Computed values

| Formula | Symmetry | System | Theory | Computed bandgap energy [eV] | lab value |
|---|---|---|---|---|---|
| As4S5 (tetraarsenic pentasulfide) | No. 4 | - | DD-RSH-CAM | 2.92 | - |
| TiAl (titanium aluminide) | No. 51 | - | HSE | 0.00 | TiAl (phase not stated): band gap = 0 eV (metallic, no gap) |
| PbSiC | No. 8 | - | HSE | 0.00 | - |
| Ga2AlN3 | No. 119 | at a pressure of 7.5 GPa | GW (G0W0@r2SCAN) | 4.34 | Ga2AlN3 (alloy, P63mc): band gap = 4.09 eV (film, photoluminescence peak) |